r2SCAN meta-GGA gives MgAl2O4 [Cmcm] (remark: without LO-TO splitting) a top zone-centre optical mode of 806 1/cm. As measured, MgAl2O4 (cubic spinel, Fd-3m) has a highest zone-centre phonon of 768 cm⁻¹ (single crystal, confocal Raman).
r2SCAN meta-GGA gives AgInMoO₅ [C2/c] (remark: has imaginary modes; without LO-TO splitting) a top zone-centre optical mode of 914 1/cm.
r2SCAN meta-GGA gives CaAgAlF6 [P-31c] (remark: without LO-TO splitting) a top zone-centre optical mode of 636 1/cm.
r2SCAN meta-GGA gives Pb₂O₃ [R3̄] (remark: without LO-TO splitting) a top zone-centre optical mode of 557 1/cm.
r2SCAN+rVV10 predicts that NH₄AgMoS₄ [I4̄] (remark: has imaginary modes; without LO-TO splitting) has a top zone-centre optical mode of 3361 1/cm.
r2SCAN+rVV10 predicts that As₄Se₂S₃ [C2/c] (remark: has imaginary modes; without LO-TO splitting) has a top zone-centre optical mode of 372 1/cm.
r2SCAN+rVV10 gives AgFe₂GaTe₄ [I4̄2m] (remark: without LO-TO splitting) a top zone-centre optical mode of 213 1/cm.
r2SCAN+rVV10 predicts that Sr₃Te₂Se [P3̄m1] (remark: without LO-TO splitting) has a top zone-centre optical mode of 169 1/cm.